Simulation summary

GGA-PBEsol gives HfZr2O6 (space group Immm) a unit cell dimension a of 3.572 angstrom, a lattice parameter b of 5.052 angstrom, a cell parameter along the c axis of 10.71 angstrom, a density of 7.848 g/cm^3, a nearest-neighbor distance averaged over all atoms of 2.180 angstrom and a minimum distance from Zr to its nearest neighbors of 2.191 angstrom. GGA-PBEsol gives TaVO5 (space group P21/m) a unit cell dimension a of 3.913 angstrom, a lattice parameter b of 3.723 angstrom, a cell parameter along the c axis of 12.38 angstrom, a density of 5.742 g/cm^3, a nearest-neighbor distance averaged over all atoms of 1.797 angstrom and a lattice angle β of the conventional cell of 90.01 °. GGA-PBEsol gives CoAg2Cu (space group Pmm2) (-1.5% equibiaxial strain in (001)) a unit cell dimension a of 2.621 angstrom, a lattice parameter b of 4.369 angstrom, a cell parameter along the c axis of 4.816 angstrom, a density of 10.18 g/cm^3, a nearest-neighbor distance averaged over all atoms of 2.621 angstrom and a minimum distance from Co to its nearest neighbors of 2.621 angstrom. PBE+U gives NaMnSi2O6 (space group C2/c) a unit cell dimension a of 9.658 angstrom, a lattice parameter b of 8.745 angstrom, a cell parameter along the c axis of 5.435 angstrom and a lattice angle β of the conventional cell of 105.3 °. When NaMnSi2O6 (C2/c) is measured, a = 9.513, b = 8.621, c = 5.354 Å (295 K, on the paper's own axes).